{"formula": "PdAuIn4", "sg": "P4/mmm", "xc": "PBEsol", "lowest zone-center optical phonon frequency (negative if imaginary) [cm⁻¹]": 67.23}
{"formula": "Sb2AsSe2", "sg": "C2/m", "case": "nanosheet, 1-layer slab", "xc": "HSE12s+SOC", "ionization energy [eV]": 4.57}
{"formula": "ordered W0.8Mo0.2S1.4Se0.6", "sg": "Cm", "case": "W_i^{0} defect, 30 atoms per supercell", "xc": "r2SCAN+rVV10", "max. displacement of host atoms [Å]": 0.097}
{"formula": "TaSnSe2 (11-20) surface", "sg": "P-6m2", "case": "5.1 Å thin film", "xc": "MACE-MPA-0 (machine-learned potential)", "surface energy [J m⁻²]": 0.73}
{"formula": "vacancy-ordered double perovskite cesium hexachlorotellurate", "xc": "r²SCAN", "average volume per atom [Å³ per atom]": 32.6, "measured": "volume = 31.69 Å³/atom (diffraction)"}
{"formula": "Ni2AlO4", "sg": "I41/amd", "case": "V_Ni^{0} defect, 28 atoms per supercell", "xc": "r²SCAN", "DOS near EF (about ±0.4 eV) [states/eV per atom]": 0.242, "spin polarization near EF [%]": 79.23, "total spin magnetic moment of the cell [μB]": 8, "max. atomic spin moment ms [μB]": 1.569}
{"formula": "Nb2Ti3C5", "sg": "R-3m", "case": "Ge substituting for C (site 2 of 3), 1 in 20", "xc": "HSE06", "DOS near EF (about ±0.4 eV) [states/eV per atom]": 0.252}
{"formula": "rock salt indium(III) arsenide", "xc": "HISS", "DOS near EF (about ±0.4 eV) [states/eV per atom]": 0.466}